Computed values

cinnabar-type HgO
functional: GW (G0W0 from r2SCAN)
calculated band gap: 2.47 eV
measured: HgO (Pnma): band gap = 1.9 eV (powder)

Cu3N in Pm-3m, on the r2SCAN structure
functional: G0W0 from r2SCAN, plus r2SCAN's shift by spin-orbit coupling
calculated band gap: 0.68 eV
measured: optical gap = 1.92 eV (anti-ReO3, UV-vis absorption)

CsVO3 in Pbcm, on the r2SCAN structure
functional: evGW0
calculated band gap: 6.04 eV
measured: optical gap = 3.37 eV (powder, indirect, Tauc plot)

TbCuS2 in P21/c
functional: GW (G0W0 from r2SCAN)
remark: 4f levels left out
calculated band gap: 2.30 eV

AgGa3As2Se2 in P-4m2
functional: GW (G0W0 from r2SCAN)
calculated band gap: 1.07 eV

Ca6ON2F3 in C2/m
functional: r²SCAN
calculated band gap: 0.92 eV

Cu2MgSiS4 in Pmn21, on the r2SCAN structure
functional: G0W0 from HSE06
calculated band gap: 3.57 eV
measured: optical gap = 3.2 eV (at an unstated temperature, by diffuse reflectance)

ordered FeSe0.5S0.5 in P4mm
functional: HSE
calculated band gap: 2.04 eV

K2MgOs3O12 in R-3m
functional: HSE
calculated band gap: 0.52 eV

AgCuIn2Se4 in I-4
functional: GW (G0W0 from HSE06)
calculated band gap: 1.11 eV
measured: AgCuIn2Se4 (alloy, I-42d): band gap = 1.14 eV (film, optical absorption)

FeAsP in P21/c
functional: GW (G0W0 from r2SCAN)
calculated band gap: 0.62 eV

CuPS3 in P42/mnm
functional: GW (G0W0 from r2SCAN)
calculated band gap: 2.38 eV
measured: band gap = 2.2 eV (298 K, UV-vis diffuse reflectance)

KV2Br8 in C2/m
functional: HSE
calculated band gap: 0.53 eV

CuSCN in Pbca, geometry optimized with r2SCAN
functional: G0W0 from r2SCAN
calculated band gap: 4.02 eV
measured: CuSCN (phase not stated): band gap = 3.4 eV (p-type)

Rb2NaZnF6 in Fm-3m
functional: HSE
calculated band gap: 0.96 eV

monoclinic Cu2GeS3 in Cc
functional: GW (G0W0 from r2SCAN)
calculated band gap: 1.02 eV
measured: band gap = 1.59 eV (exciton photoluminescence)

BaErCuS3 in Cmcm
functional: GW (G0W0 from r2SCAN)
remark: 4f levels left out
calculated band gap: 2.45 eV

Ba4SrSn3O12 in Im-3m
functional: HSE
calculated band gap: 0.20 eV

Ca3Ce2UN6 in C2/m
functional: HSE
calculated band gap: 0.70 eV

Mn2AsO6 in P42/mnm
functional: HSE
calculated band gap: 0.55 eV

stannite Ag2CdSnSe4
functional: GW (G0W0 from HSE06)
calculated band gap: 1.11 eV

BaAg6Se4 in I4/mmm
functional: GW (G0W0 from HSE06)
calculated band gap: 0.37 eV

Rh2S3 in Pbcn, geometry optimized with r2SCAN
functional: G0W0 from PBE
calculated band gap: 0.64 eV
measured: band gap = 0.8 eV (300 K, thermal activation)

Lu3Mg2MnS8 in R-3m
functional: HSE
calculated band gap: 0.24 eV

Cu2CdSiSe2S2 in Fmm2
functional: GW (G0W0 from r2SCAN)
calculated band gap: 1.92 eV

Tl3CuNb2Se12 in P21/c, r2SCAN+rVV10 optimized structure
functional: G0W0 from r2SCAN, plus r2SCAN's shift by spin-orbit coupling
calculated band gap: 1.70 eV

Sr8MgAl2 in Immm
functional: r²SCAN
calculated band gap: 0.00 eV

Sm2Ti2O5S2 in I4/mmm, geometry optimized with r2SCAN
functional: G0W0 from r2SCAN
remark: 4f levels left out
calculated band gap: 2.36 eV
measured: band gap = 2.0 eV

2-MnP4 in P-1, on the r2SCAN structure
functional: G0W0 from PBE
calculated band gap: 0.67 eV
measured: MnP4 (monoclinic 8-layer (8L), C2/c): band gap = 0.28 eV (single crystal, thermal gap, twice the resistivity activation energy, resistivity vs temperature)

NaSr3PdO6 in R-3c
functional: HSE
calculated band gap: 0.38 eV

MnRhTeO6 in P-31c
functional: HSE
calculated band gap: 0.35 eV

AgCuCdSiS4 in I-4
functional: GW (G0W0 from r2SCAN)
calculated band gap: 2.18 eV